1. beta-cristobalite SiO<sub>2</sub> (space group I-42d), +2% uniaxial strain along [100]: GLLB-SC calculated band gap 10.23 eV; vs experiment: unstrained SiO2 (phase not stated): band gap 9.0 eV (300 K)
2. In2Ga3AlNP5 (space group Cm): DFT-HSE06 calculated band gap 0.52 eV
3. Mg<sub>3</sub>HgSe<sub>4</sub> (space group Cmmm): DFT-HSE06 calculated band gap 0.41 eV
4. Nb<sub>4</sub>VW<sub>3</sub>Al<sub>4</sub> (space group P2/m): SCAN calculated band gap 0.00 eV
5. Li<sub>3</sub>Lu<sub>2</sub>ScPt<sub>3</sub>Si<sub>3</sub> (space group Imm2): DFT-r2SCAN calculated band gap 1.19 eV
6. MoSi<sub>2</sub> (space group P4/mmm): HISS calculated band gap 0.00 eV
7. Cu<sub>2</sub>ZnCdV<sub>2</sub>O<sub>8</sub> (space group C2/m), +4.5% biaxial strain in the (001) plane, other dimensions held: DFT (LDA) calculated band gap 1.14 eV
8. GaN (space group R3m), at 5 GPa: DFT-r2SCAN calculated band gap 2.40 eV; vs experiment: GaN (wurtzite, P63mc) at ambient pressure: band gap 3.39 eV (298 K)
9. Rb<sub>2</sub>ThAu<sub>2</sub>Te<sub>4</sub> (space group C2/m): DFT-HSE06 calculated band gap 1.43 eV
10. Cs<sub>2</sub>WO<sub>2</sub>F<sub>4</sub> (space group C2/m): ωB97X calculated band gap 9.46 eV
11. YInSe<sub>3</sub> (space group P2<sub>1</sub>/m): DD-RSH-CAM calculated band gap 2.65 eV
12. alpha-NaAlO<sub>2</sub>: PBEsol+D3 calculated band gap 5.13 eV
13. GeCu2O4 (space group Fddd), +2% biaxial strain in the (110) plane: DFT-r2SCAN calculated band gap 0.94 eV
14. Ni<sub>2</sub>CuAl (space group I4/mmm): DFT-r2SCAN calculated band gap 0.00 eV
15. GaAl<sub>4</sub>P<sub>5</sub> (space group I-4m2), on the lattice of GaAl4As5: SCAN0 calculated band gap 3.24 eV
16. CdZn<sub>3</sub>Se<sub>4</sub> (space group Pm), on the lattice of MgZn3Se4: vdW-DF2 calculated band gap 0.46 eV; vs experiment: CdZn3Se4 (alloy, F-43m): band gap 2.46 eV (film, 15 K, photoluminescence)
17. Na<sub>2</sub>SnF<sub>6</sub> (space group P-31m): DFT-PBEsol calculated band gap 5.20 eV
18. LaGa<sub>3</sub>Al<sub>4</sub> (space group P4/mmm): vdW-DF-cx calculated band gap 0.00 eV
19. Nb<sub>2</sub>O<sub>3</sub> (space group C2/c): DFT-HSE06 calculated band gap 0.00 eV
20. LaCu<sub>3</sub>B (space group Pm-3m): DFT-HSE06 calculated band gap 0.00 eV
21. CsLuScF<sub>7</sub> (space group Amm2): TASK calculated band gap 6.75 eV
22. HfNi<sub>2</sub>Si<sub>2</sub> (space group I4/mmm), +1% uniaxial strain along [001]: DFT-HSE06 calculated band gap 0.00 eV
23. K3NbO4 (space group Imm2), on the lattice of Tl3NbO4: r2SCAN0 calculated band gap 5.32 eV
24. Ba<sub>3</sub>FeBi<sub>2</sub>O<sub>9</sub> (space group P-3m1), +4.5% shear strain between [11-20] and [1-100]: DFT-HSE06 calculated band gap 0.00 eV
25. Ba3ZnCdSb4 (space group Cm): LDA+U calculated band gap 0.00 eV
26. Fe<sub>7</sub>Pt (space group Im-3m): DFT-PBEsol calculated band gap 0.00 eV
27. ZrPtSSe3 (space group P3m1): DFT (LDA) calculated band gap 0.00 eV
28. CN (space group Pnnm): RS-DDH calculated band gap 5.55 eV
29. YGeTe<sub>3</sub> (space group P-31m), on the lattice of ScGeTe3: HSE06+D3(BJ) calculated band gap 0.53 eV
30. SrCaPI (space group R3m), on the lattice of SrCaAsI: HSE12s calculated band gap 2.48 eV
31. Ti<sub>4</sub>Co<sub>7</sub>Ni (space group P2/m), at 10 GPa: HSE03 calculated band gap 0.00 eV
32. CaTlSbBr<sub>2</sub>Cl<sub>4</sub> (space group C2), +3% uniaxial strain along [001]: revTPSS calculated band gap 3.04 eV